Simulation summary

DFT (r2SCAN) gives PbHfO3 (Pbam) a unit cell dimension a of 5.870 Å, a unit cell dimension b of 11.734 Å and a unit-cell parameter c of 8.187 Å. Experiment gives it a = 5.856, b = 11.729, c = 8.212 Å (100 K, diffraction, on the paper's own axes).
HSE06+D3 gives Bi<sub>4</sub>GeTe<sub>7</sub> (P-3m1) a unit cell dimension a of 4.284 Å and a unit-cell parameter c of 23.520 Å. Measurements on it find a = 4.351 Å (trigonal).
DFT (PBEsol) gives Ba<sub>5</sub>In<sub>4</sub>Te<sub>4</sub>S<sub>7</sub> (Imm2) a unit cell dimension a of 4.356 Å, a unit cell dimension b of 38.696 Å and a unit-cell parameter c of 7.300 Å. In the lab, it shows a = 4.376, b = 39.11, c = 7.345 Å (293 K, diffraction, on the paper's own axes).
rVV10 predicts that antifluorite K<sub>2</sub>Se has a unit cell dimension a of 7.668 Å. In experiments on it, a = 7.692 Å (antifluorite).
MS2 gives Cs<sub>2</sub>W<sub>3</sub>O<sub>9</sub>(TeO<sub>3</sub>) (P6<sub>3</sub>) a unit cell dimension a of 7.329 Å and a unit-cell parameter c of 12.568 Å. Experiment gives it a = 7.328, c = 12.408 Å (296 K, diffraction).
DFT (PBEsol) predicts that CdSiO<sub>3</sub> (P2<sub>1</sub>/c) has a unit cell dimension a of 6.975 Å, a unit cell dimension b of 7.282 Å, a unit-cell parameter c of 15.059 Å and a unit-cell angle β of 95.02 °. In experiments on CdSiO3 (P21/c), a = 6.946, b = 7.256, c = 15.07 Å (on the paper's own axes).
PBE0 predicts that Co2Si (Pnma) has a unit cell dimension a of 4.843 Å, a unit cell dimension b of 3.816 Å and a unit-cell parameter c of 7.061 Å. Experiment gives it a = 4.906, b = 3.729, c = 7.09 Å (powder, Guinier X-ray diffraction, on the paper's own axes).
DFT (r2SCAN) predicts that Ag<sub>2</sub>MoI<sub>4</sub>O<sub>14</sub> (C2/c) has a unit cell dimension a of 12.571 Å, a unit cell dimension b of 5.702 Å, a unit-cell parameter c of 17.516 Å and a unit-cell angle β of 99.07 °.
BLYP gives Cr<sub>5</sub>Ge<sub>3</sub> (I4/mcm) a unit cell dimension a of 9.541 Å and a unit-cell parameter c of 4.870 Å. Measurements on it find a = 9.41, c = 4.783 Å (D8_m (W5Si3 type)).
rVV10 predicts that Cr3Ir (Pm-3n) has a unit cell dimension a of 4.695 Å. In experiments on it, a = 4.678 Å (A15).
RPBE gives lacunar spinel GaMo<sub>4</sub>S<sub>8</sub> (F-43m) a unit cell dimension a of 9.913 Å. Measurements on it find a = 9.74 Å (diffraction).
r²SCAN+D3 gives Cu<sub>2</sub>ZnGeSe<sub>4</sub> (I-4) a unit cell dimension a of 5.567 Å and a unit-cell parameter c of 11.043 Å. As measured, it has a = 5.607, c = 11.04 Å (powder XRD).
PBE+D3 predicts that L12 ScPt<sub>3</sub> (Pm-3m) has a unit cell dimension a of 3.958 Å. When it is measured, a = 3.958 Å (ordered Cu3Au type).
r²SCAN+D3 predicts that rock salt BaS has a unit cell dimension a of 6.393 Å. When it is measured, a = 6.384 Å.
optB86b-vdW predicts that ScF<sub>3</sub> (Pm-3m) has a unit cell dimension a of 4.040 Å. Experimentally, it has a = 4.013 Å (300 K, diffraction).
DFT-LDA predicts that IrSe<sub>2</sub> (Pnma) has a unit cell dimension a of 20.768 Å, a unit cell dimension b of 3.737 Å and a unit-cell parameter c of 5.887 Å. Experimentally, IrSe2 (Pnma) has a = 20.94, b = 3.74, c = 5.93 Å (diffraction, on the paper's own axes).
AM05 predicts that rock-salt ThN (Fm-3m) has a unit cell dimension a of 5.123 Å. Experiment gives it a = 5.16 Å (NaCl type).
hybrid DFT (HSE06) gives wurtz-stannite AgCd<sub>2</sub>GaS<sub>4</sub> a unit cell dimension a of 8.211 Å, a unit cell dimension b of 6.946 Å and a unit-cell parameter c of 6.641 Å. In experiments on AgCd2GaS4 (Pmn21), a = 8.139, b = 6.939, c = 6.601 Å (293 K, diffraction, on the paper's own axes).
RPBE predicts that Ba<sub>4</sub>Ru<sub>3</sub>O<sub>10</sub> (Cmce) has a unit cell dimension a of 5.879 Å, a unit cell dimension b of 13.421 Å and a unit-cell parameter c of 13.446 Å. Measurements on Ba4Ru3O10 (Cmce) find a = 5.759, b = 13.228, c = 13.034 Å (single crystal, 20 K, synchrotron single-crystal X-ray diffraction, on the paper's own axes).
OFR2 predicts that Th3N4 (R-3m) has a unit cell dimension a of 3.857 Å and a unit-cell parameter c of 27.120 Å. Experimentally, Th3N4 (R-3m) has a = 3.871, c = 27.385 Å (Al4C3 type, 298 K, X-ray powder diffraction).
revPBE+D3 predicts that Eu2ZnGe2OS6 (P-421m) has a unit cell dimension a of 9.280 Å and a unit-cell parameter c of 6.069 Å. In the lab, Eu2ZnGe2OS6 (P-421m) shows a = 9.397, c = 6.159 Å (powder XRD).
LAK gives CsErZnTe<sub>3</sub> (Cmcm) a unit cell dimension a of 4.468 Å, a unit cell dimension b of 17.195 Å and a unit-cell parameter c of 11.803 Å. Experiment gives it a = 4.36, b = 16.706, c = 11.534 Å (153 K, diffraction, on the paper's own axes).
HSE06+D3 predicts that FeB-type YPt (Pnma) has a unit cell dimension a of 6.795 Å, a unit cell dimension b of 4.516 Å and a unit-cell parameter c of 5.443 Å.
rVV10 gives K3GdF6 (P21/c) a unit cell dimension a of 6.335 Å, a unit cell dimension b of 6.621 Å, a unit-cell parameter c of 10.852 Å and a unit-cell angle β of 124.03 °. Experiment gives it a = 6.376, b = 6.592 Å (single crystal, single-crystal X-ray diffraction, on the paper's own axes).
LAK gives EuCdGeS<sub>4</sub> (Ama2) a unit cell dimension a of 10.368 Å, a unit cell dimension b of 10.330 Å and a unit-cell parameter c of 6.559 Å.
PBE0 gives Re<sub>3</sub>B (Cmcm) a unit cell dimension a of 2.885 Å, a unit cell dimension b of 9.286 Å and a unit-cell parameter c of 7.277 Å. As measured, it has a = 2.89, b = 9.313, c = 7.258 Å (diffraction, on the paper's own axes).
vdW-DF3-opt2 gives Ba<sub>3</sub>InS<sub>4</sub>Cl (I4/mcm) a unit cell dimension a of 8.299 Å and a unit-cell parameter c of 14.408 Å. As measured, it has a = 8.361, c = 14.381 Å (296 K, diffraction).
DFT (PBEsol) predicts that full-Heusler Fe<sub>2</sub>VSn has a unit cell dimension a of 5.926 Å. Experimentally, Fe2VSn (Fm-3m) has a = 5.959 Å (diffraction).
B3LYP gives Mg<sub>7</sub>Si<sub>4</sub>O<sub>14</sub>(OH)<sub>2</sub> (C2) a unit cell dimension a of 10.265 Å, a unit cell dimension b of 11.673 Å, a unit-cell parameter c of 5.697 Å and a unit-cell angle β of 126.32 °.
vdW-DF-cx predicts that wurtzite CdSe (P63mc) has a unit cell dimension a of 4.317 Å and a unit-cell parameter c of 7.053 Å. Experimentally, CdSe (P63mc) has a = 4.3, c = 7.002 Å (wurtzite).
hybrid DFT (HSE06) gives rock-salt RbBr (Fm-3m) a unit cell dimension a of 6.974 Å. Measurements on it find a = 6.854 Å (298 K).
RPBE predicts that MgCr2O4 (Fd-3m) has a unit cell dimension a of 8.469 Å. When it is measured, a = 8.32 Å (H1_1 (spinel type), diffraction).